Calculated properties

RbNiWCl$_6$ [P3m1] by r2SCAN+U+rVV10 -> energy of formation -1.3 eV/atom
inverse trirutile Cr$_2$MoO$_6$ by r2SCAN+U+rVV10 -> energy of formation -2.2 eV/atom
CuMg$_2$O$_2$Cl$_2$ [I4/mmm] by r2SCAN+rVV10 -> energy of formation -1.7 eV/atom
SrPdPb$_2$Bi [I4mm] by DFT-r2SCAN -> energy of formation -0.5 eV/atom
Cu$_3$Fe$_2$O$_8$ [R3m] by DFT-r2SCAN -> energy of formation -0.9 eV/atom
CaMnS$_2$ [P4/nmm] by DFT-r2SCAN -> energy of formation -1.7 eV/atom
NaVN$_2$ [R-3m] by DFT-PBE -> energy of formation -0.5 eV/atom
Ba$_2$PbWO$_6$ [C2/m] by DFT-r2SCAN -> energy of formation -2.5 eV/atom
AgAsH$_4$S$_4$ [C2] by DFT-r2SCAN -> energy of formation -0.1 eV/atom
Cs2Tl7I9 [Fmm2] by DFT-PBE -> energy of formation -0.8 eV/atom
Fe8Si3O16 [Pm] by r2SCAN+U -> energy of formation -2.1 eV/atom
CsHgBO$_3$ [P-6] by r2SCAN+rVV10 -> energy of formation -1.7 eV/atom
elpasolite Cs$_2$NaScBr$_6$ by r2SCAN+rVV10 -> energy of formation -2.0 eV/atom
BeO [P63/mmc] by DFT-PBE -> energy of formation -2.6 eV/atom; vs observed: BeO (wurtzite, P63mc): formation enthalpy = -608 kJ/mol, or -3.15 eV/atom
(H$_2$O$_2$)(Cl$_2$)$_2$ [P2$_1$/c] by r2SCAN+D4 -> energy of formation -0.3 eV/atom
VO [Cmcm] by r2SCAN+U -> energy of formation -2.1 eV/atom; vs observed: VO (Fm-3m): formation enthalpy = -100 kcal/mol (298 K)
NiNbO3F [Cc] by r2SCAN+U -> energy of formation -2.5 eV/atom
KMn4AsS3 [Amm2] by r2SCANh -> energy of formation -1.1 eV/atom
cubic TiS2 [Fd-3m] by r2SCAN+rVV10 -> energy of formation -1.5 eV/atom; vs observed: TiS2 (P-3m1): formation enthalpy = -426.9 kJ/mol, or -1.475 eV/atom (powder, combustion calorimetry)
LiTa2O5(OH) [Pmn21] by r2SCAN+rVV10 -> energy of formation -2.7 eV/atom
LiNiPtGa$_4$ [P4/mmm] by DFT-r2SCAN -> energy of formation -0.6 eV/atom
VOsLi₂O₆ [No. 146] by DFT-r2SCAN -> energy of formation -2.0 eV/atom
Lu$_2$HgTe$_4$ [P2/m] by r2SCAN+rVV10 -> energy of formation -1.1 eV/atom
melilite-type Ba$_2$MnSi$_2$O$_7$ by r2SCAN+U -> energy of formation -3.1 eV/atom
HfTi$_2$H$_4$ [Fd-3m] by DFT-r2SCAN -> energy of formation -0.5 eV/atom
Si(CN)Cl3 [R3m] by r2SCAN+D4 -> energy of formation -0.7 eV/atom
CoCrO3(PO4) [P21] by r2SCAN+U -> energy of formation -1.7 eV/atom
LuCuSi [P63/mmc] by DFT-r2SCAN -> energy of formation -0.7 eV/atom
PbTiF$_6$ [Fm-3m] by r2SCAN+U -> energy of formation -3.2 eV/atom
CsInTe$_2$ [I4/mcm] by DFT-PBE -> energy of formation -0.7 eV/atom
Mn2F5 [C2/c] by PBE+U -> energy of formation -2.8 eV/atom
LiBe(SO$_4$)F [P2$_1$] by DFT-r2SCAN -> energy of formation -2.3 eV/atom